Simulation summary

With PBE, we obtain for stage-1 potassium graphitide a V/N of 12.8 A^3/atom.
When K (Im-3m) is measured, the volume is 72.23 Å³/atom (78 K, diffraction). Calculations on potassium metal in Im-3m, no. 229 with AM05 yield a V/N of 63.8 A^3/atom.
Calculations on Hf<sub>2</sub>Pb<sub>2</sub>N<sub>3</sub>F<sub>3</sub> in Pmmm, no. 47 (at a pressure of 4 GPa) with PBE yield a V/N of 14.7 A^3/atom.
With PBE, we obtain for magnesium dioxide in Fm-3m, no. 225 a V/N of 10.2 A^3/atom.
As measured, RuSb2 (Pnnm) has a volume of 21.05 Å³/atom (diffraction). With PBEsol, we obtain for marcasite-type RuSb2 in Pnnm a V/N of 21.0 A^3/atom.
Calculations on W2MoGeSi5 in Cm (+1% biaxial strain in the (001) plane) with r²SCAN yield a V/N of 13.9 A^3/atom.
Calculations on GeAs<sub>2</sub>S<sub>2</sub>Te<sub>2</sub> in Cm, no. 8 (at a pressure of 4 GPa) with PET-OMat-S (machine-learned potential) yield a V/N of 23.8 A^3/atom.
With PET-OMat-S (machine-learned potential), we obtain for Al<sub>4</sub>Ni<sub>3</sub>Co in P4/mmm, no. 123 (biaxial ε<sub>∥</sub> = +1.5%, (001) plane) a V/N of 12.1 A^3/atom.
With r²SCAN, we obtain for Ca3H2I4 in I4/mmm (at 3 GPa) a V/N of 33.7 A^3/atom.
With PBE, we obtain for MgCuO2 in #166 a V/N of 9.7 A^3/atom.
With PET-MAD-S 1.6 (machine-learned potential), we obtain for Na3InF6 in P21/c a V/N of 13.3 A^3/atom.
With PET-OMat-S (machine-learned potential), we obtain for TiNb3Ru4 in Cmmm a V/N of 15.7 A^3/atom.